First-principles data

formula, symmetry, case, theory, remark, result, observed
orthorhombic ZnSc₄HfAs₆O₂₄, No. 44, -, r2SCAN, -, bulk modulus 165 GPa, -
orthorhombic lithium titanium vanadium oxide LiTiVO₄, No. 74, -, r2SCAN, -, net magnetic moment 0.00 μB/atom, -
tetragonal cadmium beryllium telluride CdBeTe₂, No. 112, -, r²SCAN+rVV10, -, volume 27.9 Å³/atom, -
Ga2SiO5, Pnnm, (110) surface, r2SCAN, -, ionization energy 7.70 eV, -
rhombohedral MoGaTe₂Se, No. 160, -, r²SCAN+rVV10, -, formation energy -0.43 eV/atom, -
tetragonal cobalt zinc silicide Co₂ZnSi, No. 123, -, r2SCAN, -, volume 10.9 Å³/atom, -
Ni3N, P6322, (11-21) surface, r2SCAN, "on (11−21), nearest to Ni", barrier to splitting adsorbed H2S in r2SCAN 0.16 eV; transition-state energy for splitting H2S in r2SCAN -1.05 eV, -
orthorhombic indium aluminum arsenide In₂AlAs₃, No. 20, -, r²SCAN+rVV10, -, bulk modulus 66 GPa, -
orthorhombic barium tungsten selenide BaWSe₄, No. 62, -, HSE06, -, formation energy -0.93 eV/atom, -
monoclinic lanthanum copper gallium oxide La₁₅Cu₁₆GaO₄₈, No. 8, -, r²SCAN+U, -, largest atomic moment 0.81 μB; magnetisation 0.00 T, -
spinel tritin tetranitride, No. 227, -, r2SCAN, -, bulk modulus 187 GPa, "bulk modulus 149 GPa (γ, spinel, equation of state)"
rhombohedral TiAlBiSrO₆, No. 146, Liᵢ center, "r²SCAN, against HSE06's band edges", -, "defect's donor level, below the conduction-band bottom 0.94 eV; defect's deepest level, from the nearer band edge 0.94 eV", -
tetragonal thorium uranium carbide Th₃UC₄, No. 123, -, r²SCAN+rVV10, -, volume 18.3 Å³/atom, -
As7Cl3, P-3, -, r²SCAN+rVV10, -, formation energy -0.34 eV/atom, -
tetragonal ThMg₂Ca₂Ge₃O₁₂, No. 142, -, r2SCAN, -, formation energy -2.80 eV/atom, -
AcTaO4, C2/c, -, HSE06, -, computed least direct gap 6.03 eV, -
In6Al29P36H3, P3m1, -, r2SCAN, -, shear modulus 44 GPa; Young's modulus 113 GPa, -
orthorhombic terbium iron nickel silicide Tb₂Fe₂NiSi₅, No. 72, (1 2 1) surface plane, r2SCAN, -, surface energy 1.66 J/m2, -
triclinic gadolinium indium selenide GdIn₁₃Se₂₁, No. 1, -, r²SCAN+rVV10, -, density 5.89 g/cm³; energy above competing phases 23 meV/atom; cohesive energy 3.48 eV/atom, -
HfCoRuGa, F-43m, -, r2SCAN, -, computed band gap 0.00 eV, -
Tl2Ba2Cu3F12, Pn-3, -, r2SCAN, -, computed band gap 1.37 eV, -
hexagonal BeSr₂SiF₂, No. 194, -, r²SCAN+rVV10, -, net magnetic moment 0.00 μB/atom, -
orthorhombic SnICl, No. 29, -, r²SCAN+rVV10, -, bulk modulus 11 GPa, -
orthorhombic lithium mercury aluminum sulfide Li₂HgAl₂S₅, No. 20, (1 0 0) surface plane, r2SCAN, -, surface energy 0.51 J/m2, -
monoclinic Ti₂Y₂Si₂O₁₁, No. 14, -, r2SCAN, -, shear modulus 49 GPa; Young's modulus 129 GPa, -
orthorhombic Sc-Ti-Al compound ScTi₂Al₃, No. 65, -, PBEsol, -, bulk modulus 104 GPa, -
monoclinic calcium indium oxide Ca₃In₄O₉, No. 12, -, HSE06, -, computed least direct gap 3.76 eV, -
monoclinic Ir₂RuTi₂GeSi, No. 9, (2 0 -1) surface plane, r2SCAN, may be polar, surface energy 2.14 J/m2, -
tetragonal germanium monoarsenide, No. 88, -, HSE06, -, computed band gap 0.17 eV, "GeAs (monoclinic layered, C2/m): band gap 0.8 eV (single crystal, 77 K, scanning tunnelling spectroscopy)"
tetragonal lithium scandium titanium oxide LiScTiO₄, No. 91, -, DD-r²SCANH, -, computed band gap 6.53 eV, -
thortveitite-type YDS, -, -, HSE06, -, computed least direct gap 6.60 eV, -
Sr3C4Te, C2/m, -, r2SCAN, no self-trapped carrier was found, hole self-trapping energy 0.00 eV, -